First-principles data

Ga4TeSe2S (R3m) by CHGNet 0.3.0+D3(BJ) (machine-learned potential) → volume 23.9 Å³ per atom
NbMoN$_{2}$ (P-3m1), -1% [0001] uniaxial strain by PET-OMat-S (machine-learned potential) → volume 10.5 Å³ per atom
K$_{2}$Au$_{3}$ (Immm), (001) in-plane biaxial strain of +3.6% by DFT-r2SCAN → volume 28.3 Å³ per atom [experiment: unstrained K2Au3 (Immm): volume 27.04 Å³/atom (diffraction)]
cubic CsPbF3 (Pm-3m), at 2 GPa by PBE+D3(BJ) → volume 22.0 Å³ per atom [experiment: CsPbF3 (Pm-3m) at ambient pressure: volume 21.77 Å³/atom (diffraction)]
IrNiGe$_{2}$ (Pmn2$_{1}$) by DFT-PBE → volume 15.0 Å³ per atom
Pb$_{3}$HfTi$_{2}$O$_{9}$ (P-3m1), (10-10) in-plane biaxial strain of -2% by DFT-PBE → volume 12.9 Å³ per atom
Sr$_{3}$CrN$_{3}$ (P6$_{3}$/m), +1% [0001] uniaxial strain by SevenNet-l3i5 (machine-learned potential) → volume 21.3 Å³ per atom
orthorhombic MnAl$_{6}$, (001) in-plane biaxial strain of +2.25% by DFT-PBE → volume 15.8 Å³ per atom